First-principles data

- Ti2Nb2V3Zn5 [P-6m2]: isotropic Eliashberg theory in PBEsol superconducting critical temperature Tc from the isotropic Eliashberg equations 0.9 K
- SrN2H6Te [No. 15]: a learned potential, on a structure that the potential relaxed and DFT didn't MLIP-relaxed volume (no DFT relaxation) 14.78 Å3/atom, MLFF formation energy E_form of the MLFF-optimised structure without DFT re-optimisation -0.614 eV per atom, energy relative to competing phases from a machine-learning potential, on a geometry optimized with the potential but not with DFT 37 meV per atom
- CrFeB4 [No. 59]: DFT (r2SCAN) magnetization M 0.0 μB/atom
- Y2ThRu6 [No. 166]: DFT (r2SCAN) electron velocity at the Fermi level 2.35 10⁵ m/s
- Hg2WO4 [No. 7], (010) facet: DFT (r2SCAN) ionization potential 6.5 eV
- Cs4Fe2Ga3Cr3O16 [No. 81]: r²SCAN+U formation energy -1.9 eV per atom
- defect chalcopyrite ZnIn2Te4: r²SCAN+rVV10 bulk modulus B0 32 GPa
- ordered BeGe0.5Si0.5N2 [No. 7]: DFT (r2SCAN) magnetization M 0.0 μB/atom
- RhTe2 [No. 166]: DFT (r2SCAN) mean atomic volume 26 Å3/atom [measured: RhTe2 (Pa-3): volume 22.27 Å³/atom (diffraction)]
- β-GaS [P63/mmc]: a thermal average over PBEsol's bands (fitted to HSE06's) conductivity effective mass of holes from the HSE06 band structure 0.571 m₀
- YGe3 [No. 63], start: PBEsol: G0W0@PBEsol electron lifetime at 2 eV (G0W0 on PBEsol) 15.5 fs, hot-electron inelastic scattering length at 2 eV by G0W0 starting from PBEsol 9.6 nm, hole lifetime at 2 eV (G0W0 on PBEsol) 8.3 fs, hot-hole inelastic scattering length at 2 eV by G0W0 starting from PBEsol 4.4 nm, hot-electron inelastic scattering length at 5 eV by G0W0 starting from PBEsol 1.3 nm
- Bi2TiO5 [Pnma]: DFT (r2SCAN) formation energy -2.1 eV per atom
- Ga3W2Mo2Se11 [No. 5]: r²SCAN+rVV10 magnetization M 0.0 μB/atom
- NaScS2 [R-3m], (10-14) surface: DFT (r2SCAN) surface energy per unit area 0.5 J/m^2
- LiMg4Cd4 [No. 164]: DFT (r2SCAN) magnetization M 0.0 μB/atom
- Sr3Ca2Ge2N6 [No. 12], (001) facet: DFT (r2SCAN) surface energy per unit area 1.2 J/m^2
- CuB6TeSe [No. 41]: DFT (r2SCAN) crystallographic density Dx 4.46 g cm⁻³, atomization energy per atom 5.25 eV per atom
- Sc15Ru20In4Ga [I4/m]: DFT (r2SCAN) (remark: the magnetic order is undecided) largest site-resolved magnetic moment 0.21 μB, magnetization 0.06 T, magnitude of the spin polarisation P at the Fermi energy 27 %, energetic preference for ferromagnetism over the lowest-lying alternative ordering 2 meV per magnetic atom
- Nb3Ir4In2Sb3 [No. 215]: r²SCAN+rVV10 calculated band-gap energy 0.4 eV
- Pd5Zn2In2 [P-3m1], (11-20) surface: DFT (r2SCAN) surface energy per unit area 1.1 J/m^2
- ordered W0.125Mo0.875O3 [No. 8]: r²SCAN+U calculated band-gap energy 1.9 eV
- Re2RuB6 [No. 63], (110) facet: DFT (r2SCAN) surface energy per unit area 3.5 J/m^2
- AlCr(BO3)2 [No. 148]: DFT (r2SCAN) crystallographic density Dx 3.94 g cm⁻³, E_compound − E_competing phases 1 meV per atom, atomization energy per atom 6.39 eV per atom
- HfW24O50 [P3]: r²SCAN+U formation energy -2.0 eV per atom
- LiGa7N7H [P3m1]: hybrid DFT (HSE06) magnetization M 0.0 μB/atom
- TaW2ReS8 [No. 59], temperature: 300: r²SCAN+rVV10 c-axis lattice thermal conductivity at 300 K from the Boltzmann transport equation with r2SCAN 109.35 W m-1 K-1, increase in lattice thermal conductivity on isotopic purification at 300 K (dispersion-corrected r2SCAN) 12.6 %
- Pr3Os4Ge13 [No. 223]: r²SCAN, from the Fermi surface directionally averaged Drude plasma energy 1.87 eV
- Rb7Th2Se9 [No. 10]: DFT (r2SCAN) formation energy -1.6 eV per atom
- Pb4Sn2TaAsO13 [Pc]: DFT (r2SCAN) BTE-calculated LTC along the a axis at 300 K using r2SCAN 1.23 W m-1 K-1, lattice contribution to the thermal conductivity along b at 300 K (Boltzmann transport, r2SCAN meta-GGA) 1.18 W m-1 K-1, c-axis lattice thermal conductivity at 300 K from the Boltzmann transport equation with r2SCAN 1.19 W m-1 K-1, mean free path above which phonons carry half of the heat at 300 K (Boltzmann transport, r²SCAN) 1.7 nm, isotope-pure κph at T = 300 K, averaged over directions (BTE, r2SCAN) 1.20 W m-1 K-1, 4-phonon to total scattering rate ratio for heat-carrying modes (phonon BTE, r2SCAN, 300 K) 16.0 %
- KLa2Sc2Ru2As2O5 [I4/mmm], (101) surface: DFT (r2SCAN) E_vac − EF 2.4 eV
- Ni2Cu3 [No. 12]: DFT (r2SCAN) mean atomic volume 11 Å3/atom
- monoclinic Ga2Se3: r²SCANh static dielectric constant κ 10